First-principles data

| formula | symmetry | system | theory | remark | result | lab value |
|---|---|---|---|---|---|---|
| orthorhombic Zn₆SSe₅ | Pmm2, no. 25 | iron substitutional on zinc (Fe_{Zn}) (site 3 of 4), 1 in 24 | HISS | - | calculated largest E_g near the Fermi energy 2.873 eV; calculated E_LUMO − E_HOMO 2.873 eV; total spin moment m_s of the cell 4 μ_B; highest spin magnetic moment among all atomic sites 3.631 μ_B | - |
| monoclinic strontium pyrovanadate (Sr₂V₂O₇) | C2/m, no. 12 | tantalum substitutional on vanadium (Ta_{V}), 1 in 6 | LDA+U | - | calculated largest E_g near the Fermi energy 3.617 eV; calculated E_LUMO − E_HOMO 3.617 eV | undoped Sr2V2O7 (P-1): band gap 2.97 eV (powder, UV-visible absorption edge) |
| MnTeMoO₆ | - | freestanding sheet | r²SCAN | - | calculated largest E_g near the Fermi energy 1.669 eV; calculated E_LUMO − E_HOMO 1.669 eV | - |
| Ge5Si7 | Pmm2 | Sn substituting for Ge (site 4 of 5), 20% Sn | HSE06 | doubtful | calculated largest E_g near the Fermi energy 0.699 eV; calculated E_LUMO − E_HOMO 0.699 eV | - |
| orthorhombic silver tricyanomethanide (AgC₄N₃) | Ima2, no. 46 | boron substitutional on nitrogen (B_{N}) (site 2 of 2), 16.7% B | GW (G0W0 from r2SCAN) | doubtful | calculated largest E_g near the Fermi energy 2.853 eV | - |
| cubic K₂SCl₆ | Fm3̄m, no. 225 | selenium substitutional on chlorine (Se_{Cl}), 1 in 24 | HSE06 | - | calculated largest E_g near the Fermi energy 1.406 eV; calculated E_LUMO − E_HOMO 0.947 eV; total spin moment m_s of the cell 1 μ_B; highest spin magnetic moment among all atomic sites 0.526 μ_B | - |
| monoclinic MgNiF₅ (magnesium nickel fluoride) | C2/c, no. 15 | - | GW (G0W0 from r2SCAN) | not the ground state; doubtful | calculated largest E_g near the Fermi energy 3.513 eV | - |
| monoclinic Hf₂N₂O | C2/m, no. 12 | carbon substitutional on nitrogen (C_{N}) (next to 4 Hf and 1 N), 16.7% C | LDA | - | calculated largest E_g near the Fermi energy 0.220 eV; calculated E_LUMO − E_HOMO 0.000 eV | - |
| tetragonal ordered Cd₀.₇₅Zn₀.₂₅Te | I4̄2m, no. 121 | - | HSE06 | - | calculated largest E_g near the Fermi energy 1.643 eV; calculated E_LUMO − E_HOMO 1.643 eV | - |
| GaAlS3 | R32 | neutral Al vacancy, 70-atom cell | HSE06 | - | calculated largest E_g near the Fermi energy 1.768 eV; calculated E_LUMO − E_HOMO 0.117 eV; total spin moment m_s of the cell 3 μ_B; highest spin magnetic moment among all atomic sites 0.359 μ_B | - |
| Pb5Sn3S4Se4 | Pmm2 | - | HSE06 | - | calculated largest E_g near the Fermi energy 0.968 eV; calculated E_LUMO − E_HOMO 0.968 eV | - |
| monoclinic ordered SiS₁.₅Se₀.₅ | Cm, no. 8 | - | HSE06+D3 | - | calculated largest E_g near the Fermi energy 3.737 eV; calculated E_LUMO − E_HOMO 3.737 eV | - |
| K2CdSnS4 | C2 | - | r2SCAN50 | - | calculated largest E_g near the Fermi energy 5.651 eV; calculated E_LUMO − E_HOMO 5.651 eV | K2CdSnS4 (monoclinic): band gap 2.2 eV |
| scheelite zirconium germanate | - | bismuth substitutional on zirconium (Bi_{Zr}), 25% Bi | HSEsol | doubtful: the moment doesn't fit the electron count, so bands are partly filled on this k-mesh | calculated largest E_g near the Fermi energy 3.417 eV; calculated E_LUMO − E_HOMO 0.000 eV; total spin moment m_s of the cell 0.750 μ_B; highest spin magnetic moment among all atomic sites 0.175 μ_B | - |
| Ca2AlGeAs | P-1 | neutral Al vacancy, 30-atom cell | HSE06 | - | calculated largest E_g near the Fermi energy 0.409 eV; calculated E_LUMO − E_HOMO 0.000 eV | - |
| Cd2GeAs4 | Pnma | Ga substituting for As (3-fold site), 1 in 16 | r2SCAN+SOC | - | calculated largest E_g near the Fermi energy 0.354 eV; calculated E_LUMO − E_HOMO 0.354 eV | - |